DFT results

tetragonal LiAlSe2 (I-42d)
functional: PBEsol
calculated largest energy gap near the Fermi level: 2.901 eV
calculated E_LUMO − E_HOMO: 2.901 eV
measured: LiAlSe2 (Pna21): band gap = 3.6 eV (powder, optical band gap)

triclinic CsSnTe2S (P-1)
functional: PBEsol
calculated largest energy gap near the Fermi level: 0.541 eV
calculated E_LUMO − E_HOMO: 0.541 eV

cubic BeO (Pm-3n), neutral missing Be atom, 48-atom supercell
functional: HSE06
calculated largest energy gap near the Fermi level: 4.791 eV
calculated E_LUMO − E_HOMO: 1.696 eV
total spin magnetic moment of the cell: 2 μ_B
max. atomic spin moment m_s: 0.382 μ_B
measured: undoped BeO (P63mc): band gap = 10.6 eV

cubic BeCd3Te4 (P-43m), Se atom occupying a Te lattice site, 1 out of 16
functional: HSE06
calculated largest energy gap near the Fermi level: 1.977 eV
calculated E_LUMO − E_HOMO: 1.977 eV

monoclinic Sc2GaAlN4 (Pm), neutral antisite Al on the Sc sublattice (site 1 of 2), 32-atom supercell
functional: HSE06
calculated largest energy gap near the Fermi level: 3.872 eV
calculated E_LUMO − E_HOMO: 3.872 eV

trigonal LaMnSbO6 (P312), neutral Cu in an interstitial position, 27-atom supercell
functional: HISS
remark: doubtful: the run may have ended in a false, metastable or unconverged electronic or spin state
calculated largest energy gap near the Fermi level: 1.971 eV
calculated E_LUMO − E_HOMO: 1.971 eV
total spin magnetic moment of the cell: 8 μ_B
max. atomic spin moment m_s: 2.815 μ_B

TiSi2-type RuAl2
functional: HSE06
calculated largest energy gap near the Fermi level: 0.628 eV
calculated E_LUMO − E_HOMO: 0.628 eV
measured: band gap = 0.3 eV (polycrystal, 95% dense, Arrhenius fit of resistivity above 500 K)

monoclinic HgIn2Se2Te2 (C2)
functional: r²SCANh+SOC
calculated largest energy gap near the Fermi level: 1.224 eV
calculated E_LUMO − E_HOMO: 1.224 eV

thortveitite (Sc2Si2O7) (C2/m)
functional: rSCAN
calculated largest energy gap near the Fermi level: 4.899 eV
calculated E_LUMO − E_HOMO: 4.899 eV

triclinic MnSb2S4 (P-1), Se atom occupying a S lattice site (site 4 of 4), 1 out of 16
functional: HSEsol
remark: not the ground state
calculated largest energy gap near the Fermi level: 1.487 eV
calculated E_LUMO − E_HOMO: 1.487 eV
total spin magnetic moment of the cell: 20 μ_B
max. atomic spin moment m_s: 4.520 μ_B
measured: undoped MnSb2S4 (phase not stated): band gap = 1.0 eV (600 to 750 K, thermal gap, electrical conductivity)

hexagonal BaNbO3 (P63/mmc), Sb atom occupying a Nb lattice site, 1 out of 8
functional: M08-SO
remark: doubtful
calculated largest energy gap near the Fermi level: 3.698 eV

monoclinic ScMnF5 (C2/c), Sb atom occupying a Mn lattice site, 1 out of 4
functional: DD-RSH-CAM
calculated largest energy gap near the Fermi level: 4.312 eV
calculated E_LUMO − E_HOMO: 4.312 eV
total spin magnetic moment of the cell: 16 μ_B
max. atomic spin moment m_s: 4.499 μ_B

monoclinic Hf3SnO8 (P2), In atom occupying a Hf lattice site (site 1 of 3), 1 out of 6
functional: HSE06
remark: doubtful: the result may owe much to the strain of another method's geometry
calculated largest energy gap near the Fermi level: 4.764 eV
calculated E_LUMO − E_HOMO: 0.125 eV

K2PtC6N6 (P-31m), Al substituting for C, 1 in 18
functional: HSE06
calculated largest energy gap near the Fermi level: 2.889 eV
calculated E_LUMO − E_HOMO: 2.889 eV
total spin magnetic moment of the cell: 1 μ_B
max. atomic spin moment m_s: 0.660 μ_B

hexagonal BaSn3O4 (P-62c)
functional: LDA
calculated largest energy gap near the Fermi level: 1.790 eV
calculated E_LUMO − E_HOMO: 1.790 eV

trigonal TiSn3SSe7 (P3m1)
functional: HSE06
calculated largest energy gap near the Fermi level: 0.788 eV
calculated E_LUMO − E_HOMO: 0.788 eV

triclinic Pb2Sn3HgS6 (P1), neutral antisite S on the Sn sublattice (site 1 of 3), 36-atom supercell
functional: SCAN0
calculated largest energy gap near the Fermi level: 1.396 eV
calculated E_LUMO − E_HOMO: 1.396 eV

orthorhombic Ga2AlSb3 (Pmm2), neutral antisite Al on the Ga sublattice (site 2 of 3), 24-atom supercell
functional: SOGGA11
calculated largest energy gap near the Fermi level: 0.443 eV
calculated E_LUMO − E_HOMO: 0.443 eV

orthorhombic Cs2ZrO3 (Cmcm), Ti atom occupying a Zr lattice site, 1 out of 6
functional: HSE06
calculated largest energy gap near the Fermi level: 5.323 eV
calculated E_LUMO − E_HOMO: 5.323 eV

tetragonal V2FeNiSn2 (I-42d)
functional: HSE06
calculated largest energy gap near the Fermi level: 0.720 eV
calculated E_LUMO − E_HOMO: 0.720 eV

cubic spinel ZnGa2O4, Cd atom occupying a Zn lattice site, 1 out of 8
functional: r²SCAN+D3(BJ)-ATM
calculated largest energy gap near the Fermi level: 3.130 eV
calculated E_LUMO − E_HOMO: 3.130 eV

monoclinic Ca2SnGeSe4 (P2/m)
functional: PBEsol0
calculated largest energy gap near the Fermi level: 2.128 eV
calculated E_LUMO − E_HOMO: 2.128 eV

InGa2Al3Sb6 (Pm)
functional: AM05
calculated largest energy gap near the Fermi level: 0.527 eV
calculated E_LUMO − E_HOMO: 0.527 eV

FrRb2Ag3As2 (R-3m)
functional: mBEEF
calculated largest energy gap near the Fermi level: 1.723 eV
calculated E_LUMO − E_HOMO: 1.723 eV